Calculations on dhcp palladium with GFN1-xTB (tight binding) yield a lowest optical phonon at the zone centre (negative if imaginary) of 37.54 cm⁻¹.
With r2SCAN, we obtain for rhombohedral CdPbF6 (space group No. 148) a lowest optical phonon at the zone centre (negative if imaginary) of 91.63 cm⁻¹, a mean electronic relative permittivity of 2.520, a long-wavelength refractive index (mean over directions) of 1.587 and a birefringence (extraordinary less ordinary index) of 0.033.
Calculations on tetragonal BaPb3O4 (space group No. 107) (+1.5% [100] uniaxial strain) with r2SCAN yield a lowest optical phonon at the zone centre (negative if imaginary) of 60.33 cm⁻¹, a mean electronic relative permittivity of 5.426 and a long-wavelength refractive index (mean over directions) of 2.329.
With PET-OMAD-S+D3(BJ) (machine-learned potential), we obtain for TiSe2Cl2 (space group P-1) a lowest optical phonon at the zone centre (negative if imaginary) of 67.71 cm⁻¹.
With PET-OMat-S (machine-learned potential), we obtain for tetragonal TaIr2Ga (space group No. 139) a lowest optical phonon at the zone centre (negative if imaginary) of 94.76 cm⁻¹.
Calculations on orthorhombic Al2PAsO8 (space group No. 65) (shear strain of +3.6% between the [001] and [100] directions) with r2SCAN yield a lowest optical phonon at the zone centre (negative if imaginary) of 190.2 cm⁻¹.
Calculations on trigonal Mg2SeTe (space group No. 156) (shear strain of +4.5% between the [0001] and [1-100] directions) with PBEsol yield a lowest optical phonon at the zone centre (negative if imaginary) of 44.86 cm⁻¹, a mean lattice thermal conductivity at 300 K of 7.722 W/(m K), a lattice thermal conductivity across the c axis at 300 K of 8.274 W/(m K), a lattice thermal conductivity along the c axis at 300 K of 6.618 W/(m K) and a mean lattice thermal conductivity at 300 K with a single isotope of each element of 8.036 W/(m K).
Calculations on orthorhombic Ge2N2O (space group No. 36) (+0.8% isotropic strain within the (001) plane) with PBEsol yield a lowest optical phonon at the zone centre (negative if imaginary) of 137.0 cm⁻¹, a mean electronic relative permittivity of 4.157 and a long-wavelength refractive index (mean over directions) of 2.039. Measurements on Ge2N2O (phase not stated) find a refractive index of 1.8 (film, GeO2 layer nitrided by long ammonia anneal).
Calculations on ZrPt2Cu (space group I4/mmm) (on the lattice of TiPt2Cu) with HSE06 yield a lowest optical phonon at the zone centre (negative if imaginary) of 147.0 cm⁻¹.
With PBEsol, we obtain for monoclinic silver diphosphide (AgP2) (space group No. 14) a lowest optical phonon at the zone centre (negative if imaginary) of 56.32 cm⁻¹, a mean lattice thermal conductivity at 300 K of 1.405 W/(m K) and a mean lattice thermal conductivity at 300 K with a single isotope of each element of 1.407 W/(m K). In the lab, it shows a thermal conductivity of 1.2 W/(m K) (polycrystal, 295 K, less the electrons' part, lattice part of the measured thermal conductivity).
Calculations on orthorhombic yttrium fluorosulfide (YSF) (space group No. 62) (-2% isotropic strain within the (001) plane) with r²SCAN+D3(BJ) yield a lowest optical phonon at the zone centre (negative if imaginary) of 40.74 cm⁻¹, a mean electronic relative permittivity of 4.257 and a long-wavelength refractive index (mean over directions) of 2.063.
Calculations on monoclinic PtAu5 (space group No. 12) with PBEsol yield a lowest optical phonon at the zone centre (negative if imaginary) of 62.37 cm⁻¹.
Calculations on NiAs-type BaO (space group P63/mmc) with rigid-ion Morse (force field) yield a lowest optical phonon at the zone centre (negative if imaginary) of 85.10 cm⁻¹.
Calculations on Ni3ZnC (space group Pm-3m) (-0.8% biaxial strain in the (001) plane) with PBEsol yield a lowest optical phonon at the zone centre (negative if imaginary) of 142.6 cm⁻¹.
Calculations on monoclinic Ga5P3As2 (space group No. 8) (at p = 2 GPa) with r2SCAN yield a lowest optical phonon at the zone centre (negative if imaginary) of 76.01 cm⁻¹.
With PBEsol, we obtain for Li2InAlSeS3 (space group P1) (+1.6% biaxial strain in the (001) plane, other dimensions held) a lowest optical phonon at the zone centre (negative if imaginary) of 84.70 cm⁻¹.
Calculations on monoclinic Sr2PbSnO6 (space group No. 14) (at p = 12 GPa) with r2SCAN yield a lowest optical phonon at the zone centre (negative if imaginary) of 89.10 cm⁻¹.
With MACE-MPA-0 (machine-learned potential), we obtain for LiTiPtGa (space group F-43m) a lowest optical phonon at the zone centre (negative if imaginary) of 164.9 cm⁻¹.
With PBEsol, we obtain for tetragonal B2AsN (space group No. 115) (+1% isotropic strain within the (001) plane) a lowest optical phonon at the zone centre (negative if imaginary) of 305.0 cm⁻¹.
With LDA, we obtain for tetragonal sodium bismuth fluoride (NaBiF4) (space group No. 123) a lowest optical phonon at the zone centre (negative if imaginary) of 130.1 cm⁻¹.
Calculations on tetragonal MgHgSe2 (space group No. 115) (biaxially strained by +3.6% in the (001) plane, cell otherwise fixed) with r2SCAN yield a lowest optical phonon at the zone centre (negative if imaginary) of 43.11 cm⁻¹.
With rVV10, we obtain for monoclinic Th3Te3H3IBr2 (space group No. 8) a lowest optical phonon at the zone centre (negative if imaginary) of 54.23 cm⁻¹.
Calculations on InGaAl2N4 (space group R3m) with r2SCAN yield a lowest optical phonon at the zone centre (negative if imaginary) of 87.33 cm⁻¹, a mean electronic relative permittivity of 5.333 and a long-wavelength refractive index (mean over directions) of 2.309.
With PBEsol, we obtain for CoSn4 (space group Ccce) a lowest optical phonon at the zone centre (negative if imaginary) of 49.44 cm⁻¹.